According to r2SCAN meta-GGA, Ag1 Cl2 Li1 in R-3m has an average volume per atom of 19.2 Å³ per atom.

According to PET-OMat-S (machine-learned potential), Nb2 Pd3 S8 in Pbam has an average volume per atom of 21.6 Å³ per atom.

Measurements on NiFe (P4/mmm) find a volume of 11.49 Å³/atom (diffraction). At the MEAM (force field) level, L10 NiFe in P4/mmm shows an average volume per atom of 11.5 Å³ per atom.

According to r2SCAN meta-GGA, Nb1 W1 in R-3m has an average volume per atom of 17.3 Å³ per atom.

At the DFT (PBEsol) level, Be1 Pb4 S4 Se1 in Cm shows an average volume per atom of 25.1 Å³ per atom.

As measured, AuAl2 (Fm-3m) has a volume of 18.00 Å³/atom (diffraction). According to rSCAN, purple plague (gold dialuminide) in Fm-3m has an average volume per atom of 18.2 Å³ per atom.

According to DFT-LDA, Co1 Ge4 Ni1 in R-3m has an average volume per atom of 14.4 Å³ per atom.

According to PET-MAD-S 1.6 (machine-learned potential), Hf3ZrO8 in Pmm2 has an average volume per atom of 11.2 Å³ per atom.